First-principles data

Ru8GeSi7 [R3] | MACE-MPA-0 (machine-learned potential) | G_VRH 111.6 GPa | polycrystalline Young's modulus (Hill) 277.7 GPa | C11 353.9 GPa | C12 113.0 GPa | C13 82.50 GPa | C33 367.5 GPa
TeSe5 [C2, monoclinic], pressure: 1.5 GPa | PET-OMAD-S+D3(BJ) (machine-learned potential) (remark: without LO-TO splitting) | highest phonon wavenumber at q = 0 (without LO–TO splitting) 213 cm-1
PbSnO2S [I4mm, tetragonal] | SevenNet-0 (machine-learned potential) | volume per atom 16.8 Å³/atom
LiCl [P63mc] | WC (remark: doubtful: it includes the strain energy of another functional's geometry) | energy relative to the rock-salt phase 17.94 meV/atom
Sn4C3Ge [P3m1, trigonal], under uniaxial strain of -1% in the [1-100] direction | DFT (LDA) | average DOS within approximately ±0.2 eV of the Fermi level 0.238 states/eV per atom
BP (boron monophosphide) [P6_3/mmc, hexagonal] | optB88-vdW | C44 6.80 GPa | Voigt-Reuss-Hill Poisson ratio ν_VRH 0.228 [measured: BP (F-43m): Poisson's ratio 0.19]
Mg3ZnO4 [Pm-3m, cubic], under +1.2% shear between [001] and [110] | HSE06@PBE | calculated direct band gap 4.829 eV
ZnAl6SiN8 [Pm, monoclinic], +1.5% (010) biaxial strain | DFT (PBE) | frequency of the lowest Γ-point optical mode (negative values denote imaginary frequencies) 165.6 cm-1 | one-third of the trace of the high-frequency dielectric tensor 4.796
TiAgAl2 [R3m, rhombohedral] | EAM (force field) | G_VRH 24.53 GPa | polycrystalline Young's modulus (Hill) 67.00 GPa | C11 128.2 GPa | C12 71.13 GPa | C13 58.06 GPa | C33 118.8 GPa
B1 hafnium(IV) carbide | rSCAN | formation enthalpy -1.15 eV atom⁻¹ [measured: formation enthalpy -1.193 eV/atom (B1, 298 K)]
t-hafnium(IV) oxide | DFT (LDA) (remark: doubtful: it includes the strain energy of another functional's geometry) | relative energy vs. the Pca21 polymorph 21.70 meV/atom
tetragonal barium metatitanate [P4mm, tetragonal], +3% (110) biaxial strain | DFT (LDA) | calculated direct band gap 2.011 eV [measured: unstrained BaTiO3 (P4mm): smallest direct gap 3.05 eV (298 K, optical absorption)]
Li2ClBr [P3m1] | hybrid DFT (HSE06) | calculated direct band gap 6.395 eV
SnGeSi4N8 [Pm], +3% biaxial strain in the (001) plane | DFT (PBE) (remark: doubtful) | strain energy per atom 20.90 meV/atom
PbBr2 [P63mc] | rev-vdW-DF2 | volume per atom 35.6 Å³/atom [measured: PbBr2 (Pnma): volume 30.32 Å³/atom (diffraction)]
Li2VNbO6 [R-3, rhombohedral], at the lattice parameters of Li2TaNbO6 | DFT (r2SCAN) | G_VRH 93.62 GPa | polycrystalline Young's modulus (Hill) 218.3 GPa | C11 220.5 GPa | C12 17.10 GPa | C13 66.99 GPa
InGaNAs [R3m, rhombohedral] | SCAN | average DOS within approximately ±0.2 eV of the Fermi level 0.082 states/eV per atom
WMoS4 [Pmma, orthorhombic], pressure: 2 GPa | GFN1-xTB (tight binding) | calculated E_g 1.48 eV [measured: WMoS4 (alloy, P63/mmc) at ambient pressure: band gap 1.4 eV (photoluminescence at ambient conditions)]
SnPt2Te6, atomically thin sheet | hybrid DFT (HSE06) | electron affinity 4.26 eV
ZrSiC2 [P6_3mc, hexagonal], +1.5% (0001) biaxial strain, out-of-plane dimension fixed | DFT (PBE) | average electron effective mass 0.51 m_0
La2NiSnO6 [P4/mmm] | PET-OMat-S (machine-learned potential) | volume per atom 13.1 Å³/atom
Tl2MnCoCl6 [P-3m1] | PET-OMat-S (machine-learned potential) | formation enthalpy -1.09 eV atom⁻¹
MgCdZn2O4 [Pm] | HSE06@PBE | calculated E_g 2.40 eV
AgLiTaNbO6 [R3, rhombohedral] | DFT (PBE) (remark: doubtful: it includes the strain energy of another functional's geometry) | formation enthalpy -2.28 eV atom⁻¹
Sr2RuNbO6 [P4/mmm, tetragonal] | DFT (r2SCAN) (remark: doubtful: it includes the strain energy of another functional's geometry) | formation enthalpy -2.70 eV atom⁻¹
Cs6FeZnCl10 [I-42m] | PET-OMat-S (machine-learned potential) (remark: without LO-TO splitting) | highest phonon wavenumber at q = 0 (without LO–TO splitting) 295 cm-1
ScAl3N4 [Pm, monoclinic] | DFT (PBEsol) | calculated E_g 3.57 eV
Li2AgSn [F-43m, cubic], pressure: 20 GPa | PBEsol+D3(BJ) | volume per atom 13.2 Å³/atom [measured: Li2AgSn (F-43m) at ambient pressure: volume 17.58 Å³/atom (diffraction)]
Ce2SnS5 [Pbam, orthorhombic], +1% (100) biaxial strain, out-of-plane dimension fixed | DFT (LDA) (remark: doubtful) | average DOS within approximately ±0.4 eV of the Fermi level 1.210 states/eV per atom | spin polarization around the Fermi energy 64.72 %
paraelectric SbSI [Pnma], +1.2% uniaxial strain along [010] | DFT (LDA) | average electron effective mass 0.29 m_0
InAlBi2 [P-4m2, tetragonal], +0.8% (001) biaxial strain | DFT (PBE) | length of lattice vector a 4.735 Å | c-axis length 6.576 Å | D_calc 6.305 g cm⁻³ | mean nearest-neighbor separation 2.851 Å | shortest Bi–X distance (X in the first shell) 2.818 Å | maximum distance from Bi to its first-shell neighbors 2.949 Å
Janus SnSSe, -1.5% (0001) biaxial strain | PBE+D3(BJ) | volume per atom 23.6 Å³/atom